DFT results

| Formula | Symmetry | Case | Method | Remark | Bulk modulus B<sub>0</sub> [GPa] | experiment |
|---|---|---|---|---|---|---|
| titanium orthosilicate | F-43m | - | PBE | - | 111 | - |
| Li1 Na1 O6 Ta2 | R3 | - | SevenNet-l3i5 (machine-learned potential) | - | 104 | - |
| titanium | Fm-3m | - | PET-OMat-S (machine-learned potential) | - | 85 | Ti (P63/mmc): bulk modulus 107.7 GPa (293 K) |
| Co1 Fe1 Mn1 Sn1 | F-43m | - | PET-OMat-S (machine-learned potential) | - | 162 | - |
| C1 P2 W3 | R32 | - | PBEsol | - | 293 | - |
| In3 O6 Sc1 | R3 | - | SevenNet-0+D3(BJ) (machine-learned potential) | - | 160 | - |
| ordered TiS<sub>1.5</sub>Se<sub>0.5</sub> | P3m1 | - | PBE+D3(BJ) | - | 43 | - |
| Ga5 In2 N2 Sb5 | Cm | - | PET-OMAD-S (machine-learned potential) | doubtful: it relaxed to a cell whose proportions differ from the given one's by over 8% | 61 | - |
| As1 In6 P4 Sb1 | Cm | - | GFN1-xTB (tight binding) | - | 62 | - |
| tantalum arsenide | I4<sub>1</sub>md | on the lattice of MoAs | SevenNet-0 (machine-learned potential) | - | 218 | - |
| ordered Sn<sub>0.1</sub>Si<sub>0.9</sub> | Imm2 | - | PET-OMat-S (machine-learned potential) | - | 79 | - |
| ordered Cd<sub>0.5</sub>Zn<sub>0.5</sub>Se | P3m1 | - | PET-OMAD-S (machine-learned potential) | - | 55 | - |
| CsMgBi | P4/nmm | - | PBEsol+SOC | - | 16 | - |
| P2 Re3 S3 | P-62m | - | PET-OMAD-S (machine-learned potential) | - | 189 | - |
| cubic aluminum nitride | F-43m | - | MACE-MPA-0+D3(BJ) (machine-learned potential) | - | 211 | AlN (P63mc): bulk modulus 211 GPa |
| SnSiC2 | R3m | - | LDA | - | 171 | - |
| Co2 Cu1 Ni1 | Imm2 | - | MACE-MPA-0 (machine-learned potential) | - | 180 | - |
| Ge1 Li8 O8 Ti1 | Amm2 | - | SevenNet-0 (machine-learned potential) | - | 78 | - |
| CsCl-type nickel beryllide | - | - | r2SCAN | doubtful | 197 | - |
| Al1 In1 S3 | P6<sub>3</sub>/mmc | - | PET-OMAD-S (machine-learned potential) | - | 82 | - |
| Ge1 Pb1 Si14 | P-42m | - | GFN1-xTB (tight binding) | - | 77 | - |
| Cu1 H3 Sr1 | Pm-3m | - | PET-OMat-S (machine-learned potential) | - | 66 | - |
| rock-salt indium phosphide | - | - | MACE-MPA-0 (machine-learned potential) | - | 81 | bulk modulus 130 GPa (NaCl, high-pressure phase, extrapolated to zero pressure, ADXD) |
| Bi1 Pb1 | P4/mmm | - | PET-OMAD-S (machine-learned potential) | - | 50 | - |
| Hf2 O8 Sn1 Zr1 | C2/m | - | MACE-MPA-0 (machine-learned potential) | - | 240 | - |
| KSnP | P63mc | - | PET-OMAD-S+D3(BJ) (machine-learned potential) | - | 34 | - |
| As1 Bi1 Ga1 In1 | Cm | - | MACE-MPA-0 (machine-learned potential) | - | 41 | - |
| PbSi7C8 | P3m1 | - | GFN1-xTB (tight binding) | - | 189 | - |
| Au2 Cu1 Ge3 | P-3m1 | - | SevenNet-l3i5 (machine-learned potential) | - | 84 | - |
| Ge1 O8 Si1 W2 | Pmmm | - | PET-OMAD-S (machine-learned potential) | - | 241 | - |
| Al2 Cl1 Ga2 La3 | Cm | - | MACE-MPA-0 (machine-learned potential) | - | 56 | - |
| Hf1 N2 V1 | P4/mmm | - | SevenNet-l3i5 (machine-learned potential) | - | 286 | - |